CaPbAl4S8 (space group P422) / DFT (PBE) / mean atomic volume: 23.0 Å³ per atom
ZrSiO4 (space group P-421m) / DFT (PBE) / mean atomic volume: 10.4 Å³ per atom; vs experiment: ZrSiO4 (I41/amd): volume 10.90 Å³/atom (diffraction)
Cu3Sn (space group Pm-3m) / DFT (PBE) / mean atomic volume: 14.9 Å³ per atom; vs experiment: Cu3Sn (Cmcm): volume 14.27 Å³/atom (293 K, diffraction)
SrHfO3 (space group Imma) / PET-MAD-S 1.6 (machine-learned potential) / mean atomic volume: 13.7 Å³ per atom
AlCu (space group Pm-3m), P = 6 GPa / DFT (PBE) / mean atomic volume: 12.8 Å³ per atom; vs experiment: AlCu (C2/m) at ambient pressure: volume 14.03 Å³/atom (diffraction)
La2ScAlO6 (space group P4/mmm), P = 4.5 GPa / SevenNet-0 (machine-learned potential) / mean atomic volume: 12.0 Å³ per atom
MgNiCr4O8 (space group F-43m), +1.2% equibiaxial strain in (111) / rigid-ion Morse (force field) / mean atomic volume: 10.7 Å³ per atom
ordered Si0.5Sn0.5 (space group Pm-3m) / PET-OMat-S (machine-learned potential) / mean atomic volume: 21.5 Å³ per atom